Simulation summary

Compound	Symmetry	System	Theory	Remark	Magnetic moment [μB per atom]	experiment
MnCo2InN	P4/mmm	-	r2SCAN	-	1.05	-
SnReS4	C2/m	P = 2 GPa	r2SCAN+rVV10	doubtful: the run may have ended in a false, metastable or unconverged electronic or spin state	0.16	-
D022 VPt3	-	(100) biaxial strain, ε = +0.75%	PBEsol	-	0.13	unstrained VPt3 (I4/mmm): saturation moment per atom = 0.025 μB (4.2 K, high-field magnetization to 150 kOe)
Y4FeRuCo2	Pm	+1.5% biaxial strain in the (010) plane	PBEsol	-	0.26	-
V3Fe4	I4/mmm	(001) biaxial strain, ε = -1%	PBEsol	doubtful	0.85	-
BaEr2PdO5	Immm	-	PBEsol+SOC	-	0.49	-
CrCo3	Pmmm	-	r2SCAN	-	1.34	-
MnBiO3	Pm-3m	-	LDA	-	0.73	MnBiO3 (monoclinic distorted perovskite, C2/c): saturation moment per atom = 0.72 μB (ceramic, 5 K, magnetometry)
Co7Pt	Fm-3m	(001) biaxial strain, ε = +3%	PBEsol	-	1.50	-
Ca2FeMoO6	Fm-3m	-	HSE06	-	0.00	Ca2FeMoO6 (B-site ordered monoclinic double perovskite, P21/c): saturation moment per atom = 0.36 μB (ceramic, 5 K, SQUID magnetometry)
Fe2PtCo2NiGa2	P-4m2	-	AM05+SOC	-	0.99	-
Mg3CuO4	Cmmm	-	r2SCAN	-	0.12	-
RhCo5	C2/m	-	PBEsol	-	1.46	-
RuRh4Ni5	P3m1	-	r2SCAN	-	0.55	-
Hf2VSe4Te2	C2/m	P = 6 GPa	HSE06+D3(BJ)	-	0.20	-
CoCu2	P-3m1	-	BLYP	-	0.53	-